- ZnO, (10$\bar{1}$0) surface plane, thickness t = 5.6 Å: HSE06@PBE ionization potential (IP) 7.37 eV [measured: ionisation energy 7.82 eV ((10-10) face)]
- L12 Fe$_{3}$Pt in Pm$\bar{3}$m, cubic: PBEsol magnetic moment per atom 2.07 μB/atom [measured: saturation moment per atom 2.2 μB (Cu3Au (L1_2) type, ordered, extrapolated to 0 K, magnetization)]
- 4H-ZnSe, (10$\bar{1}$0) surface plane, thickness t = 3.4 Å: HSE06@PBE calculated bandgap energy 3.17 eV [measured: bulk ZnSe (cubic, F-43m): band gap 2.6 eV]
- In$_{2}$AlP$_{2}$As in Imm2, orthorhombic, (100) surface plane, thickness t = 8.3 Å: PET-OMat-S (machine-learned potential) surface energy 0.61 J m⁻²
- zinc-blende NbN, (110) surface plane, thickness t = 6.7 Å: r2SCAN E$_{vac}$ − E$_{F}$ 4.10 eV [measured: NbN (phase not stated): work function 3.92 eV]
- NbC, (110) film, approximately 13 Å thick, with Ti on the outermost Nb sites: PBEsol mean nearest-neighbour distance 2.142 Å, vertical distance between the top and bottom atoms 10.83 Å, distance from a substituent to the closest unsubstituted atom of the slab 2.038 Å
- TiNbC$_{2}$ in P2/m, monoclinic: PBE density of states N(E) averaged over approximately E$_{F}$ ± 0.4 eV 0.309 states/eV per atom
- Mg$_{2}$OsH$_{6}$ in Fm$\bar{3}$m, cubic: HSE06 calculated widest band gap in the vicinity of the Fermi level 4.643 eV, calculated energy of the lowest unoccupied state relative to the highest occupied state 4.643 eV
- SnSiC$_{2}$ in Cm, monoclinic: r2SCAN formation energy 0.21 eV/atom
- BaCaSb$_{4}$ in Pm, monoclinic, Ge$_\text{Sb}$ defect (site 4 of 4), substitution level 1/16: r2SCAN density of states N(E) averaged over approximately E$_{F}$ ± 0.4 eV 0.208 states/eV per atom
- CaAl2Si2-type BaCd2As2 in P-3m1, (10-11) surface, 10.4 Å film: r2SCAN ionization potential (IP) 4.57 eV
- Hf3ZrO8 in I-42m, neutral O vacancy (next to 2 Hf), 24-atom cell: PBE0 calculated widest band gap in the vicinity of the Fermi level 3.192 eV, calculated energy of the lowest unoccupied state relative to the highest occupied state 2.774 eV
- rock-salt YBi in Fm$\bar{3}$m, cubic: PBEsol a-axis length 6.238 Å [measured: a = 6.261 Å]
- zinc-blende ZnS in F$\bar{4}$3m, cubic, (110) surface plane, thickness t = 3.8 Å: PBE ionization potential (IP) 6.08 eV [measured: ionisation energy 7.5 eV ((110) face, photoemission)]
- InGaSe2 in P63mc, sheet, 2 layers: LDA (VWN) calculated minimum direct energy gap 0.976 eV
- Hf2ZrC3 in P-3m1, neutral Zr-on-Hf antisite, 24-atom cell, from the pure elements: MACE-MPA-0 (machine-learned potential) energy of formation 0.32 eV